DFT (r2SCAN) gives Al3CuIr [P3m1] (remark: without LO-TO splitting) a highest zone-center phonon frequency of 380 cm-1.
PET-OMAD-S (machine-learned potential) gives OsS2 [Pnnm] (remark: without LO-TO splitting) a highest zone-center phonon frequency of 500 cm-1.
DFT (PBEsol) predicts that SrAs2O6 [P-31m] (remark: without LO-TO splitting) has a highest zone-center phonon frequency of 727 cm-1.
DFT (PBEsol) gives Bi2Sr2Ca [P-3m1] (remark: without LO-TO splitting) a highest zone-center phonon frequency of 134 cm-1.
MACE-MPA-0 (machine-learned potential) gives InCuNi [I4mm] (remark: without LO-TO splitting) a highest zone-center phonon frequency of 192 cm-1.
MACE-MPA-0 (machine-learned potential) gives TaHfC2 [P4/mmm] (remark: without LO-TO splitting) a highest zone-center phonon frequency of 638 cm-1.
MACE-MPA-0 (machine-learned potential) gives Pt2CuIn [P4/mmm] (on the lattice of Pt2CuAl) (remark: without LO-TO splitting) a highest zone-center phonon frequency of 247 cm-1.
DFT (PBE) predicts that Li2O [Fm-3m] (+2.25% shear strain between [001] and [110]) (remark: without LO-TO splitting) has a highest zone-center phonon frequency of 527 cm-1. In the lab, unstrained Li2O (antifluorite, Fm-3m) shows a highest zone-centre phonon of 520 cm⁻¹ (powder, Raman spectroscopy).
DFT (PBEsol) gives B3N2P [Imm2] (remark: without LO-TO splitting) a highest zone-center phonon frequency of 992 cm-1.
MACE-MPA-0 (machine-learned potential) predicts that NbVCS [R3m] (remark: without LO-TO splitting) has a highest zone-center phonon frequency of 398 cm-1.
SevenNet-l3i5 (machine-learned potential) predicts that CaK2F4 [I4/mmm] (remark: without LO-TO splitting) has a highest zone-center phonon frequency of 414 cm-1.
PET-MAD-S 1.6+D3(BJ) (machine-learned potential) gives AlBNP [P3m1] (uniaxial [1-100] strain of -1.5%, laterally clamped) (remark: without LO-TO splitting) a highest zone-center phonon frequency of 819 cm-1.
PET-OMAD-S (machine-learned potential) gives MgGeP2 [I-42d] (remark: without LO-TO splitting) a highest zone-center phonon frequency of 374 cm-1.
DFT (PBEsol) gives NaMgAs [P4/nmm] (remark: without LO-TO splitting) a highest zone-center phonon frequency of 310 cm-1.
PET-OMat-S+D3(BJ) (machine-learned potential) gives ZnSe ((111)-plane biaxial strain: -2%) (remark: without LO-TO splitting) a highest zone-center phonon frequency of 219 cm-1. Measurements on unstrained ZnSe (zincblende, F-43m) find a highest zone-centre phonon of 207 cm⁻¹ (Raman scattering).
MACE-MPA-0+D3(BJ) (machine-learned potential) predicts that ZnCS3 [R-3c] (remark: without LO-TO splitting) has a highest zone-center phonon frequency of 874 cm-1.
DFT (PBEsol) gives rhombohedral LaAlO3 [R-3c] (+1% biaxial strain in the (0001) plane) (remark: without LO-TO splitting) a highest zone-center phonon frequency of 734 cm-1.
DFT (PBE) gives B1 BaTe (remark: without LO-TO splitting) a highest zone-center phonon frequency of 89 cm-1.
DFT (PBEsol) predicts that hcp Cd (remark: without LO-TO splitting) has a highest zone-center phonon frequency of 115 cm-1.
SevenNet-l3i5 (machine-learned potential) predicts that ZnTe ((001)-plane biaxial strain: +0.8%) (remark: without LO-TO splitting) has a highest zone-center phonon frequency of 167 cm-1. When unstrained ZnTe (zinc blende, F-43m) is measured, the highest zone-centre phonon is 177 cm⁻¹ (single crystal, 300 K, off-resonance Raman).
DFT (PBEsol) predicts that 3R-GaCuO2 ((0001)-plane biaxial strain: -1%) (remark: without LO-TO splitting) has a highest zone-center phonon frequency of 710 cm-1. Experiment gives unstrained GaCuO2 (rhombohedral delafossite, R-3m) a highest zone-centre phonon of 729 cm⁻¹ (Raman spectroscopy).
DFT (PBEsol) predicts that CsCl-type KCl (remark: without LO-TO splitting) has a highest zone-center phonon frequency of 114 cm-1. Experiment gives KCl (Fm-3m) a highest zone-centre phonon of 145.4 cm⁻¹.
PET-OMAD-S (machine-learned potential) gives MoSi3C4 [P3m1] (remark: without LO-TO splitting) a highest zone-center phonon frequency of 840 cm-1.
DFT (PBEsol) gives hexagonal CdSe (remark: without LO-TO splitting) a highest zone-center phonon frequency of 185 cm-1.